Simulation summary

crystal; space group; case; functional; remark; result; observed
Li2PbPSb; P4mm; -; PET-MAD-S 1.6 (machine-learned potential); -; "GH 7.69 GPa; Young's modulus (Voigt–Reuss–Hill average) 21.59 GPa; elastic stiffness coefficient c11 62.19 GPa; elastic stiffness coefficient c12 28.66 GPa; elastic stiffness coefficient c13 26.89 GPa; elastic stiffness coefficient c33 49.77 GPa"; -
GeSi₄; R3m; -1% biaxial strain in the (10-10) plane; mBJ; doubtful: the run may have ended in a false, metastable or unconverged electronic or spin state; calculated direct band gap 1.881 eV; -
Pb₂NaCsF₆; R3; -; PBE; doubtful; lowest q = 0 optical phonon frequency ν_opt (minus sign if imaginary) 49.20 cm^-1; -
InRuLa₂O₆; I4/m; -; MACE-MPA-0 (machine-learned potential); -; formation enthalpy -2.38 eV/atom; -
MoW₃O₁₂; Cm; -1.2% uniaxial strain along [100]; PBEsol; doubtful; hole effective mass (harmonic mean over directions) 1.656 m_e; -
Sn₄S₃Se; C2/m; -; HSE06@PBE; doubtful: the step to a band edge, which was taken from another method's bands, may not hold here; calculated energy band gap 0.00 eV; SnS0.75Se0.25 (alloy, orthorhombic, Pnma): smallest direct gap 1.2 eV (film, UV-Vis transmission)
thallium lead iodide; Pm-3m; -; GW (G₀W₀@PBE); -; calculated energy band gap 2.08 eV; TlPbI3 (Cmcm): band gap 2.3 eV (indirect)
In₃BN₄; Pm; -; mBJ; -; average electron effective mass 0.17 m_e; -
BiRu2AsO6; R3; -; MACE-MPA-0 (machine-learned potential); doubtful: it relaxed to a cell whose proportions differ from the given one's by over 8%; lowest q = 0 optical phonon frequency ν_opt (minus sign if imaginary) 97.20 cm^-1; -
Fe₂BiSbO₆; Cm; +2% biaxial strain in the (100) plane; r2SCAN; -; calculated energy band gap 1.08 eV; -
zinc telluride; -; -; PBE+D3(BJ); -; calculated direct band gap 1.284 eV; band gap 2.3 eV (300 K)
Ti₂PbSrO₆; P4/mmm; -; LDA; -; average volume per atom 11.6 Å3/atom; -